DFT results

Compound & Symmetry & Case & Theory & Remark & Result & experiment \\
\hline
FeCoNi$_2$ & Pmmm, no. 47 & - & SevenNet-0 (machine-learned potential) & not the ground state & arithmetic mean of the Voigt and Reuss shear moduli 50.97 GPa; Hill-averaged Young's modulus 136.6 GPa; maximum phonon frequency at Γ (simulation cell) 288.9 cm⁻¹ & - \\
FeCoPdNi & Pmmm, no. 47 & (100)-plane biaxial strain: +3%, cell clamped out of plane & PBE & - & magnetization M 1.41 Bohr magnetons per atom & unstrained FeCoPdNi (alloy, Fm-3m): saturation moment per atom = 1.453 μB (50 K, isothermal magnetization) \\
delta-titanium(III) nitride & - & pressure: 12 GPa & GFN1-xTB (tight binding) & - & volume 8.8 A^3/atom & TiN (Fm-3m) at ambient pressure: volume = 9.49 Å³/atom (diffraction) \\
InScN$_2$ & P3m1, no. 156 & - & PBEsol & - & theoretical direct band gap 1.541 eV & - \\
W$_3$MoSe$_8$ & Pmm2, no. 25 & - & GFN1-xTB (tight binding) & - & volume 19.0 A^3/atom & - \\
CdHgS$_2$ & Cm, no. 8 & +1% uniaxial strain parallel to [100] & GLLB-SC & - & average electron effective mass 0.09 m0 & - \\
Zr$_2$NbN$_3$ & P$\bar{3}$m1, no. 164 & - & PBE & - & density of electronic states g(E) within roughly 0.2 eV on either side of the Fermi level 0.359 states/eV per atom & - \\
tetragonal tungstia & P4/nmm, no. 129 & -1.6% isotropic strain within the (001) plane & LDA & - & energy difference ΔE with respect to the unstrained lattice 11.26 meV atom⁻¹; average in-plane stress (tensile positive) -7.635 GPa & - \\
cubic perovskite lead(II) titanate & - & - & PBEsol & - & volume 12.0 A^3/atom & PbTiO3 (P4mm): volume = 12.68 Å³/atom (298 K, diffraction) \\
diyttrium trichloride & C2/m, no. 12 & - & PBE & doubtful & hole conductivity effective mass (directional harmonic mean) 3.173 m0 & - \\
RuNiAl2 & P4/mmm & - & PBE & - & volume 12.9 A^3/atom & - \\
HfCrTiN$_3$ & Imm2, no. 44 & - & PBE+rVV10L & - & density of electronic states g(E) within roughly 0.2 eV on either side of the Fermi level 0.355 states/eV per atom; spin polarization near E$_F$ -21.64 %; maximum atom-resolved spin moment 2.359 μ_B & - \\
In2Ga2P3As & Pmm2 & +2% uniaxial strain along [100] & GLLB-SC & - & theoretical bandgap energy 1.33 eV & - \\
Cu$_2$OS & P2$_1$/m, no. 11 & - & PBE & - & theoretical bandgap energy 0.00 eV & - \\
In$_4$TeSe$_2$S & P3m1, no. 156 & - & PBE+D3(BJ) & - & min. optical phonon freq. at Γ (imag. as negative) 16.04 cm⁻¹ & - \\
In$_2$AlAs$_2$Sb & Imm2, no. 44 & - & r2SCAN+rVV10 & - & hole conductivity effective mass (directional harmonic mean) 0.093 m0 & - \\
CsAu$_3$O$_2$ & P$\bar{3}$m1, no. 164 & (10$\bar{1}$0)-plane biaxial strain: -2.25%, cell clamped out of plane & PET-MAD-S 1.6 (machine-learned potential) & doubtful: it relaxed to a cell whose proportions differ from the given one's by over 8% & energy difference ΔE with respect to the unstrained lattice 2.652 meV atom⁻¹; average in-plane stress (tensile positive) -0.857 GPa & - \\
Ba$_2$Mn$_2$Bi$_2$O & P6$_3$/mmc, no. 194 & - & PBEsol & not the ground state & density of electronic states g(E) within roughly 0.4 eV on either side of the Fermi level 0.406 states/eV per atom; spin polarization near E$_F$ -27.17 %; maximum atom-resolved spin moment 3.505 μ_B & - \\
Eu$_3$STe$_2$ & P$\bar{3}$m1, no. 164 & - & r2SCAN & - & volume 31.7 A^3/atom & - \\
lanthanum monoarsenide & F$\bar{4}$3m, no. 216 & - & LAK & - & total energy with respect to the NaCl-type structure 424.5 meV atom⁻¹ & - \\
YScBN3 & Imm2 & - & AM05 & - & theoretical bandgap energy 0.76 eV & - \\
K$_2$ReF$_4$Cl$_2$ & P4/mmm, no. 123 & pressure: 3 GPa & vdW-DF-cx & - & spin polarization near E$_F$ -9.77 %; maximum atom-resolved spin moment 2.337 μ_B & - \\
RuCo$_3$NiSi$_{10}$ & Cm, no. 8 & - & r2SCAN & - & volume 13.0 A^3/atom & - \\
HgLi$_3$ & I4/mmm, no. 139 & - & r2SCAN & - & mass density 5.450 g/cm^3; mean nearest-neighbor separation 2.798 Å; unit cell dimension a 4.568 Å; lattice constant c 6.467 Å; average distance from the Li site to its 14 nearest neighbors 2.984 Å & - \\